DFT results

Crystal	Symmetry	System	Theory	Remark	Result	experiment
SnAl2	P-3m1	-	PET-MAD-S 1.6 (machine-learned potential)	-	min. optical phonon freq. at Γ (imag. as negative) 51.99 cm-1	-
ordered ZnSe0.5Te0.5	P3m1	-0.75% (11-20) biaxial strain	revPBE	doubtful: it includes the strain energy of another functional's geometry	ΔE vs. the undeformed cell 3.074 meV/atom	-
Na2MgSn	P63/mmc	-	MACE-MPA-0 (machine-learned potential)	-	cell volume per atom 27.6 Å3/atom	volume 27.85 Å³/atom (293 K, diffraction)
ordered CuI0.25Cl0.75	P-43m	-	DFT (r2SCAN)	without LO-TO splitting	highest optical phonon frequency at Γ 222 cm-1	-
indium arsenate	Cmcm	-	SevenNet-0 (machine-learned potential)	-	min. optical phonon freq. at Γ (imag. as negative) 81.06 cm-1	-
1T-hafnium diselenide	-	-	PBE+D3(BJ)	doubtful: the gap is so narrow that the bands may be inverted	hole effective mass (harmonic mean over directions) 0.271 mₑ	-
wurtzite magnesium telluride	P63mc	initially wurtzite	GW (G0W0@LDA)	-	calculated band-gap energy 3.58 eV	band gap 3.49 eV (β, wurtzite, direct)
TeSe3	Fmmm	-	DFT (PBEsol)	doubtful: it relaxed to a cell whose proportions differ from the given one's by over 8%	cell volume per atom 23.9 Å3/atom	-
Pb2TiSnO6	Pmm2	-0.75% (001) biaxial strain	hybrid DFT (HSE06)	-	calculated band-gap energy 3.41 eV	-
Na4AsBr	I4/mmm	-	DFT (PBE)	without LO-TO splitting	highest optical phonon frequency at Γ 194 cm-1	-
Y2GeSiO7	Cm	-1.5% uniaxial strain along [001], other dimensions held	HSE06@PBE	-	calculated min. direct gap 6.211 eV	-
MgCo6Ga6	P6/mmm	-	DFT (LDA)	-	calculated band-gap energy 0.00 eV	-
Hf4Zr3N7	R-3m	uniaxial strain ∥ [0001]: -0.5%	DFT (PBEsol)	-	mean transverse normal strain 0.148 %	-
LuIn3	Pm-3m	-	DFT (LDA)	doubtful	Fermi velocity averaged over the Fermi surface 7.127 10⁵ m/s	-
FeIr3Sn4	R3	-	DFT (r2SCAN)	not the ground state	total magnetic moment per atom 0.22 Bohr magnetons per atom	-
cobalt	Fd-3m	-	DFT (PBEsol)	-	cell volume per atom 11.1 Å3/atom	Co (Fm-3m): volume 11.17 Å³/atom (diffraction)
ordered AlAs0.75Sb0.25	Pmm2	-1.6% (100) biaxial strain	GFN1-xTB (tight binding)	-	min. optical phonon freq. at Γ (imag. as negative) -33.28 cm-1	-
WMo2Si6	C222	-	DFT (r2SCAN)	-	cell volume per atom 13.3 Å3/atom	-
Ge2STe	Cm	-	DFT (PBEsol)	-	unit-cell parameter a 7.129 angstrom; unit-cell edge length b 3.982 angstrom; length of lattice vector c 6.801 angstrom; crystal density 5.557 g cm⁻³; mean distance to the closest neighbouring atom 2.593 angstrom; lattice angle β of the conventional cell 109.3 deg	-
In4NPAs2	Cm	-	PET-OMat-S (machine-learned potential)	-	G_VRH 27.85 GPa; Young's modulus E in the Hill approximation 72.11 GPa; maximum zone-centre vibrational frequency of the computational cell 450.6 cm-1; energy relative to the Pm ordering with 62% unlike pairs 14.21 meV/atom	-
BaSrMg4As4	P-3m1	-	PET-MAD-S 1.6 (machine-learned potential)	without LO-TO splitting	highest optical phonon frequency at Γ 296 cm-1	-
KYZn2Sb2	Pmm2	3 GPa	DFT (PBE)	doubtful	electronic DOS in a window of about ±0.2 eV centered on the Fermi energy 0.406 states/eV per atom	-
ordered GeS0.5Se1.5	P3m1	same cell size and shape as Ti2SSe3	DFT (LDA)	-	electronic DOS in a window of about ±0.2 eV centered on the Fermi energy 0.282 states/eV per atom	-
Mg2Cd2I5Cl3	-	sheet, +4% biaxial strain in its plane	hybrid DFT (HSE06)	-	ionization potential (IP) 7.03 eV	-
Ga2AlN3	Immm	uniaxial strain ∥ [001]: +1%	r2SCAN+D3(BJ)	-	calculated band-gap energy 1.87 eV	Ga2AlN3 (alloy, P63mc): band gap 4.09 eV (film, photoluminescence peak)
AlB2-type MgB2	P6/mmm	-	DFT (PBE)	-	cell volume per atom 9.6 Å3/atom	volume 9.68 Å³/atom (diffraction)
CaCdCl4	P2/m	-	PBE+D3(BJ)	-	cell volume per atom 26.3 Å3/atom	-
FeMn2Ni	P4/mmm	-	DFT (LDA)	-	E_form -0.03 eV per atom	-
CoPdSi2	P21	+0.8% (001) biaxial strain	PET-OMat-S (machine-learned potential)	-	cell volume per atom 12.7 Å3/atom	-
Cs2Mn4O9	I-42d	-	PBE+U	-	unit-cell parameter a 5.889 angstrom; length of lattice vector c 30.00 angstrom	-
tungsten trioxide	Pm-3m	+2.4% (001) biaxial strain	DFT (r2SCAN)	-	cell volume per atom 14.4 Å3/atom	unstrained WO3 (P21/c): volume 13.24 Å³/atom (diffraction)
TiVGe4	F222	-	PET-MAD-S 1.6 (machine-learned potential)	-	cell volume per atom 15.0 Å3/atom	-